DFT results

When SnTe (space group R-3m) (-0.75% biaxial strain parallel to (0001)) is calculated with rVV10, the lowest zone-centre optic mode frequency (negative when imaginary) is 43.94 cm-1.
Experimentally, ZrN (Fm-3m) has a plasma energy of 7.35 eV (film, 295 K, Drude-Lorentz fit to published optical spectra) and a plasma energy of 8.07 eV (at room temperature, by spectroscopic ellipsometry, on an epitaxial film). When rock-salt ZrN (space group Fm-3m) (uniaxial strain ∥ [111]: -3%) is calculated with DFT-r2SCAN, the N(E) within ~0.2 eV of EF is 0.311 states/eV per atom, the average Fermi velocity is 10.45 10⁵ m/s, the isotropically averaged Drude plasma energy is 8.839 eV, the in-plane Drude plasma frequency is 8.818 eV, the ħω_p,c is 8.883 eV and the direction-averaged ρλ is 6.875 10⁻¹⁶ Ω m².
When Bi2Sb2S3 (space group R-3m) is calculated with DFT (LDA), the formation energy is -0.31 eV/atom.
We ran DFT-PBEsol on WPbSrO6 (space group P312) and found that its cell volume per atom is 15.1 Å³/atom.
When Ir2MoSi2 (space group P-3m1) is calculated with DFT-PBEsol, the N(E) within ~0.2 eV of EF is 0.785 states/eV per atom, the Hill-averaged shear modulus GH is 70.22 GPa, the polycrystalline Young's modulus (Hill) is 191.6 GPa, the elastic stiffness constant C11 is 368.7 GPa, the elastic stiffness constant C12 is 179.5 GPa and the elastic stiffness constant C13 is 179.2 GPa.
When Al2V3Ti3C4 (space group P-3m1) is calculated with DFT-r2SCAN, the N(E) within ~0.4 eV of EF is 0.393 states/eV per atom.
When Sn3SiGe4 (space group Pmm2) (at 6 GPa) is calculated with DFT-r2SCAN, the N(E) within ~0.2 eV of EF is 0.027 states/eV per atom.
When Al2GaAuCa (space group I4mm) is calculated with DFT-r2SCAN, the N(E) within ~0.2 eV of EF is 0.302 states/eV per atom, the isotropically averaged Drude plasma energy is 5.483 eV, the in-plane Drude plasma frequency is 5.428 eV, the ħω_p,c is 5.590 eV, the direction-averaged ρλ is 14.80 10⁻¹⁶ Ω m² and the bulk resistivity × MFP, basal plane is 15.10 10⁻¹⁶ Ω m².